First-principles data

r2SCAN meta-GGA predicts that MoCo2B4 (Immm) has a shear modulus of 198 GPa, a Young's modulus of 494 GPa, a Poisson's ratio (μ) of 0.24, a crystal density of 7.53 g/cm³, an incompressibility K of 322 GPa and a universal anisotropy index A^U of 0.03. When it is measured, the Young's modulus is 420 GPa (nanoindentation). r2SCAN meta-GGA predicts that triclinic RaAuF6 (P-1, triclinic) has a magnitude of ms(Au) with SOC of 0.39 μB. r2SCAN meta-GGA predicts that rhombohedral Zr2Ta3W (R-3m, rhombohedral) has a product of resistivity and electron mean free path along the least favourable axis of 10.4 ×10⁻¹⁶ Ω m². r2SCAN meta-GGA predicts that tetragonal Ca2AgAu4Zn3 (P-4m2, tetragonal) has a CIELAB lightness L* of 88, an a* (CIELAB colour) of 3, a colour coordinate b* of 3 and a chroma in the CIE L*a*b* colour space of 4. r2SCAN+rVV10 gives monoclinic LiHSO4 (P2_1/c, monoclinic) an elastic constant C11 of 25.2 GPa, an elastic constant C12 of 16.6 GPa, an elastic constant C13 of 14.5 GPa, an elastic constant C22 of 68.5 GPa, an elastic constant C23 of 22.2 GPa and an elastic constant C33 of 52.9 GPa. r2SCAN meta-GGA predicts that orthorhombic PuGa (Immm, orthorhombic) has a bare plasma frequency ωpl of 2.52 eV, an rms electron group velocity at EF of 2.14 ×10⁵ m/s, a resistivity–mean free path product (ρλ) of 24.9 ×10⁻¹⁶ Ω m², a plasma frequency along the direction where it is lowest of 2.27 eV, a Drude plasma energy (maximum over directions) of 2.74 eV and a ρλ product along the best axis of 19.3 ×10⁻¹⁶ Ω m². r2SCAN meta-GGA predicts that monoclinic K2Os3O5Cl7 (C2/c, monoclinic) has a number of 3p electrons per chlorine atom in filled states of 5.4 and a barycentre of the filled part of the Cl 3p band referenced to the Fermi energy of -2.98 eV. r2SCAN meta-GGA predicts that orthorhombic AgCuHfSe3 (Cmcm, orthorhombic) has a ΔHf of -0.79 eV atom⁻¹. r2SCAN meta-GGA gives orthorhombic K2TaF7 (Pnma, orthorhombic) an energy offset between the first and second valence bands of 0.00 eV. r2SCAN+U gives trigonal TlNpNbO6 (P-31c, trigonal) a number of 5f electrons per neptunium atom in filled states of 3.5, a mean energy of the filled neptunium 5f states measured from the valence band edge of -1.98 eV, a number of 4d electrons per niobium atom in filled states of 2.5, a mean energy of the filled niobium 4d states measured from the valence band edge of -4.04 eV, a number of 2p electrons per oxygen atom in filled states of 4.6 and a mean energy of the filled oxygen 2p states measured from the valence band edge of -2.79 eV. r2SCAN meta-GGA gives hexagonal Yb2Fe17 a mean Bader charge on ytterbium atoms of 1.42 e and a mean Bader charge on iron atoms of -0.17 e. r2SCAN + spin-orbit coupling predicts that Zr2Co2Al (P4/mbm) has a MAE density of -0.42 MJ/m³ and a magneto-crystalline anisotropy energy E_MCA of -0.11 meV per magnetic atom.